Calculated properties

rhombohedral Ca₂N (R-3m) | PET-OMAD-S (machine-learned potential) (remark: without LO-TO splitting) | highest phonon wavenumber at q = 0 (without LO–TO splitting) 405 1/cm
ZrZn (Pm-3m) | PET-OMAD-S (machine-learned potential) (remark: without LO-TO splitting) | highest phonon wavenumber at q = 0 (without LO–TO splitting) 179 1/cm
B1 YSb, constrained to the LaSb lattice | PBEsol (remark: without LO-TO splitting) | highest phonon wavenumber at q = 0 (without LO–TO splitting) 117 1/cm
cassiterite (SnO₂) | PBEsol+D3 (remark: without LO-TO splitting) | highest phonon wavenumber at q = 0 (without LO–TO splitting) 732 1/cm; vs experiment: highest zone-centre phonon 776 cm⁻¹ (rutile, single crystal, B2g, Raman)
2H-AgGaO₂ | PBEsol (remark: without LO-TO splitting) | highest phonon wavenumber at q = 0 (without LO–TO splitting) 684 1/cm; vs experiment: AgGaO2 (3-layer polytype, R-3m): highest zone-centre phonon 674 cm⁻¹ (powder, Raman)
trigonal ZrNbCN (P3m1) | PBEsol (remark: without LO-TO splitting) | highest phonon wavenumber at q = 0 (without LO–TO splitting) 707 1/cm
cubic Ca₃GeAs (Pm-3m) | PET-OMat-S (machine-learned potential) (remark: without LO-TO splitting) | highest phonon wavenumber at q = 0 (without LO–TO splitting) 302 1/cm
fluorite-type CoSi₂, under 5 GPa pressure | PBE (remark: without LO-TO splitting) | highest phonon wavenumber at q = 0 (without LO–TO splitting) 347 1/cm
AuCu3-type YPt₃ | PBEsol (remark: without LO-TO splitting) | highest phonon wavenumber at q = 0 (without LO–TO splitting) 203 1/cm
zinc-blende GaP (F-43m), at 2 GPa | PBEsol (remark: without LO-TO splitting) | highest phonon wavenumber at q = 0 (without LO–TO splitting) 367 1/cm; vs experiment: GaP (zincblende, F-43m) at ambient pressure: highest zone-centre phonon 365 cm⁻¹ (quoted experimental phonon frequency)
ScAlN2 (R-3m) | PET-OMAD-S (machine-learned potential) (remark: without LO-TO splitting) | highest phonon wavenumber at q = 0 (without LO–TO splitting) 675 1/cm
wurtzite InN (P6₃mc), under 1.5 GPa pressure | PET-OMAD-S (machine-learned potential) (remark: without LO-TO splitting) | highest phonon wavenumber at q = 0 (without LO–TO splitting) 564 1/cm; vs experiment: InN (F-43m): highest zone-centre phonon 457 cm⁻¹ (film, Raman scattering)
cubic VMn (Pm-3m) | r2SCAN (remark: without LO-TO splitting) | highest phonon wavenumber at q = 0 (without LO–TO splitting) 270 1/cm
CdSb2O6 (P-31m) | PBEsol (remark: without LO-TO splitting) | highest phonon wavenumber at q = 0 (without LO–TO splitting) 645 1/cm
tetragonal InAl₂P₃ (I-4m2) | PBEsol (remark: without LO-TO splitting) | highest phonon wavenumber at q = 0 (without LO–TO splitting) 428 1/cm
WVC2 (Pmm2) | PET-MAD-S 1.6 (machine-learned potential) (remark: without LO-TO splitting) | highest phonon wavenumber at q = 0 (without LO–TO splitting) 618 1/cm
B2 MgLa (Pm-3m), +2% uniaxial strain along [001], other dimensions held | r2SCAN (remark: without LO-TO splitting) | highest phonon wavenumber at q = 0 (without LO–TO splitting) 195 1/cm
hcp Ti, biaxially strained by +1.6% in the (0001) plane | PBEsol (remark: without LO-TO splitting) | highest phonon wavenumber at q = 0 (without LO–TO splitting) 207 1/cm
rocksalt HfN (Fm-3m), +1.6% uniaxial deformation along [110], cell otherwise fixed | PET-OMat-S (machine-learned potential) (remark: without LO-TO splitting) | highest phonon wavenumber at q = 0 (without LO–TO splitting) 473 1/cm
L12 ScAl₃ (Pm-3m) | PET-OMAD-S (machine-learned potential) (remark: without LO-TO splitting) | highest phonon wavenumber at q = 0 (without LO–TO splitting) 326 1/cm
rhombohedral KYO₂ (R-3m) | PBEsol (remark: without LO-TO splitting) | highest phonon wavenumber at q = 0 (without LO–TO splitting) 470 1/cm
tetragonal TiSiN (I4₁md) | PET-OMat-S (machine-learned potential) (remark: without LO-TO splitting) | highest phonon wavenumber at q = 0 (without LO–TO splitting) 635 1/cm
cubic Li₂PdIn (F-43m) | PBEsol (remark: without LO-TO splitting) | highest phonon wavenumber at q = 0 (without LO–TO splitting) 384 1/cm
cubic TiWMoNi (F-43m) | r2SCAN (remark: without LO-TO splitting) | highest phonon wavenumber at q = 0 (without LO–TO splitting) 258 1/cm
zinc-blende AlP (F-43m) | PBEsol (remark: without LO-TO splitting) | highest phonon wavenumber at q = 0 (without LO–TO splitting) 434 1/cm; vs experiment: zone-centre TO phonon 54.6 meV, or 440 cm⁻¹ (300 K)
NaCl-type NaBr | PBEsol+D3(BJ) (remark: without LO-TO splitting) | highest phonon wavenumber at q = 0 (without LO–TO splitting) 159 1/cm; vs experiment: NaBr (Fm-3m): highest zone-centre phonon 135 cm⁻¹ (film, far-infrared transmission)
hexagonal NbTaRuC (P-6m2) | PBEsol (remark: without LO-TO splitting) | highest phonon wavenumber at q = 0 (without LO–TO splitting) 657 1/cm
hexagonal ZrRuNb₂N₄ (P-6m2) | r2SCAN (remark: without LO-TO splitting) | highest phonon wavenumber at q = 0 (without LO–TO splitting) 640 1/cm
HP3-SiS₂ | PBEsol (remark: without LO-TO splitting) | highest phonon wavenumber at q = 0 (without LO–TO splitting) 541 1/cm; vs experiment: SiS2 (bulk chain structure of edge-sharing tetrahedra, Ibam): highest zone-centre phonon 630 cm⁻¹ (Raman)
rocksalt CaSe (Fm-3m), under 4 GPa pressure | PBE+D3(BJ) (remark: without LO-TO splitting) | highest phonon wavenumber at q = 0 (without LO–TO splitting) 212 1/cm; vs experiment: CaSe (Fm-3m) at ambient pressure: highest zone-centre phonon 168 cm⁻¹ (single crystal, infrared reflection)
NbRuGe2 (I-4m2) | PET-OMat-S (machine-learned potential) (remark: without LO-TO splitting) | highest phonon wavenumber at q = 0 (without LO–TO splitting) 274 1/cm
rhombohedral InGaO₂ (R-3m) | PBEsol (remark: without LO-TO splitting) | highest phonon wavenumber at q = 0 (without LO–TO splitting) 616 1/cm